When Hf6O11(CO3) (P-1) is calculated with hybrid DFT (HSE06), the calculated band gap is 5.86 eV.
When In2Se (P63/mmc) is calculated with hybrid DFT (HSE06), the calculated band gap is 0.00 eV.
We ran hybrid DFT (HSE06) on Cs3ErAs2 (Ibam) (remark: 4f levels left out) and found that its calculated band gap is 1.19 eV.
We ran hybrid DFT (HSE06) on Cd2BeTe3 (Cmc21) and found that its calculated band gap is 2.31 eV.
We ran hybrid DFT (HSE06) on half-Heusler NbIrGe (F-43m) and found that its calculated band gap is 1.30 eV.
When BeAl2SnAs4 (Pmn21) is calculated with hybrid DFT (HSE06), the calculated band gap is 1.29 eV.
We ran evGW0 on B2 cesium chloride and found that its calculated band gap is 8.74 eV. As measured, it has a band gap of 8.3 eV.
When Bi12ZnGa11O48 (Cmmm) is calculated with hybrid DFT (HSE06), the calculated band gap is 0.60 eV.
We ran hybrid DFT (HSE06) on boehmite (aluminum oxyhydroxide) (Cmc21) and found that its calculated band gap is 7.24 eV.
When AgCu3I4 (Pnma) is calculated with HSE06+D3, the calculated band gap is 2.49 eV.
When rhodium sulfate (R-3) is calculated with hybrid DFT (HSE06), the calculated band gap is 3.62 eV.
We ran r²SCAN+rVV10 on CsTe4 (P21/c) and found that its calculated band gap is 0.62 eV.
We ran hybrid DFT (HSE06) on silicon disulfide (P21/c) and found that its calculated band gap is 4.46 eV.
When ZnGeF6 (R-3) is calculated with hybrid DFT (HSE06), the calculated band gap is 7.27 eV.
When Li2Si6O13 (P21/c) is calculated with hybrid DFT (HSE06), the calculated band gap is 7.17 eV.
When CuZnGeO4 (Imma) is calculated with hybrid DFT (HSE06), the calculated band gap is 3.08 eV.
We ran hybrid DFT (HSE06) on Sr5CdIr4O18 (C2) and found that its calculated band gap is 2.22 eV.
When ordered Cs0.5Rb0.5Te (Pmc21) is calculated with G0W0 with spin-orbit coupling, the calculated band gap is 2.35 eV.
We ran hybrid DFT (HSE06) on YNbN2 (P63/mmc) and found that its calculated band gap is 0.34 eV.
When Li2GdHfNb20O32 (P1) is calculated with hybrid DFT (HSE06), the calculated band gap is 0.90 eV.
When aluminum monotelluride (P-6m2) is calculated with HSE06+D3, the calculated band gap is 1.22 eV.
When indium monotelluride (P2/m) is calculated with hybrid DFT (HSE06), the calculated band gap is 1.50 eV. In experiments on InTe (I4/mcm), the band gap is 0.22 eV (polycrystal, optical absorption).
When CsBa2Ta3O10 (P4/mmm) is calculated with DFT (r2SCAN), the calculated band gap is 2.47 eV.
When MoTeO6 (P21/c) is calculated with r²SCANh, the calculated band gap is 3.00 eV.
When ordered Zn2Ge0.75Si0.25O4 (P-4m2) is calculated with hybrid DFT (HSE06), the calculated band gap is 3.67 eV.
When ScPdSn (P-62c) is calculated with DFT (r2SCAN), the calculated band gap is 0.00 eV.
We ran HSE06 with spin-orbit coupling on Li2Pb2TeSe2 (R-3m) and found that its calculated band gap is 1.00 eV.
When Li3Cd28VSe32 (P-42m) is calculated with hybrid DFT (HSE06), the calculated band gap is 1.23 eV.
We ran DFT (r2SCAN) on Ta5Ge2Si (I4/mcm) and found that its calculated band gap is 0.00 eV.
We ran hybrid DFT (HSE06) on PoO2 (Pbca) and found that its calculated band gap is 3.49 eV.
When Sc3HfZrCN4 (P63mc) is calculated with DFT (r2SCAN), the calculated band gap is 0.00 eV.
When HfZrOsSn2 (I4mm) is calculated with DFT (r2SCAN), the calculated band gap is 0.00 eV.